Calculated properties

With r2SCAN+D4, we obtain for Ge2Sb2Te5 (GST) [No. 156] a mean atomic volume of 30 Å^3/atom.

With DFT-r2SCAN, we obtain for Mg(HCO2)2 [P21/c] an E_form of -1.4 eV atom⁻¹.

With DFT-r2SCAN, we obtain for Li2PtSi [No. 131] a magnetic moment of 0.0 μ_B/atom.

With an optimally tuned hybrid (PBE-based, with a spin-orbit correction), we obtain for chalcopyrite AgAlSe2 [I-42d] a theoretical band gap indirectness (E_dir − E_g) from the optimally tuned hybrid of 0.00 eV.

With mBJ, we obtain for β-arsenic telluride a theoretical difference between the lowest direct gap and the fundamental band gap in mBJ of 0.00 eV.

With DFT-HSE06, we obtain for BaAl2Te4 [No. 125] a theoretical minimum direct band gap of 2.26 eV.

With r2SCAN+rVV10, we obtain for Tl3PTeSe2 [No. 8] a density ρ of 7.55 g/cm3, an energy relative to competing phases of 57 meV per atom and an E_coh per atom of 2.94 eV atom⁻¹.

Calculations on Ba4Cu7Si3P13 [R3c] with DFT-r2SCAN yield a mean atomic volume of 19 Å^3/atom.

Calculations on spinel zinc rhodium oxide with DFT-r2SCAN yield a magnetic moment of 0.0 μ_B/atom.

Calculations on CsPbClF2 [No. 107] with DFT-HSE06 yield a theoretical minimum direct band gap of 5.35 eV.

Calculations on Bi2SnTe2 [No. 164] with r2SCAN+rVV10 yield a magnetic moment of 0.0 μ_B/atom.

With DFT-r2SCAN, we obtain for Ba2Bi2O5 [No. 55] a magnetic moment of 0.0 μ_B/atom.

With r2SCAN+rVV10, we obtain for Nb4NiB [No. 124] a ħω_p (largest principal component) of 3.18 eV and a range of the plasma energy ħω_p over all directions (highest minus lowest) of 1.04 eV.

With DFT-r2SCAN, we obtain for BaMgAs2O7 [P-1] a magnetic moment of 0.0 μ_B/atom.

Calculations on LiSc2BeC4 [Immm] with DFT-r2SCAN yield a density ρ of 3.05 g/cm3, an energy relative to competing phases of 214 meV per atom, an E_coh per atom of 5.68 eV atom⁻¹ and a DOS at the Fermi level of 0.28 per eV per atom.

With DFT-r2SCAN, we obtain for PdTe5 [P2/m] a solar-weighted absorptance of a planar surface of 29 %, a plasmonic quality factor −ε_1/ε_2 at 532 nm of 0.57, a R(532 nm) of 68 % and a T_vis (daylight, 10 nm thick film) of 22 %.

Calculations on CaY2Co2 [No. 187] with DFT-r2SCAN yield a mean atomic volume of 27 Å^3/atom.

With r2SCAN+rVV10, we obtain for CsBiMgSe3 [No. 63] a mean atomic volume of 32 Å^3/atom.

With DFT-r2SCAN, we obtain for LiBF4 (lithium tetrafluoroborate) [No. 63] a mean atomic volume of 10 Å^3/atom. As measured, LiBF4 (P3121) has a volume of 12.67 Å³/atom (200 K, diffraction).

With r2SCAN+rVV10, we obtain for MgF2 (magnesium fluoride) [No. 12] a magnetic moment of 0.0 μ_B/atom.

With DFT-r2SCAN, we obtain for Nd4Ti4O9Se5 [No. 38] a mean atomic volume of 17 Å^3/atom.

With DFT-PBEsol, we obtain for L21 LuAu2In an E_form of -0.7 eV atom⁻¹.

Calculations on UNi2B2 [No. 139] with DFT-r2SCAN yield a magnetic moment of 0.0 μ_B/atom.

Calculations on TbPd2SiP [I4mm] with a learned potential, quasi-harmonic to first order, on a structure that the potential relaxed and DFT didn't yield a direction-averaged linear CTE at 300 K (MLIP) of 11.9 ×10⁻⁶ K⁻¹, an average linear CTE (300–1000 K, MLIP) of 12.6 ×10⁻⁶ K⁻¹, an average Grüneisen parameter at 300 K from a machine-learning potential of 2.24, a (∂P/∂T)_V at 300 K from a machine-learned interatomic potential of 5.19 MPa/K, a MLIP-predicted coefficient of thermal expansion α_a at 300 K of 13.4 ×10⁻⁶ K⁻¹ and an α_b (300 K, MLIP) of 13.4 ×10⁻⁶ K⁻¹.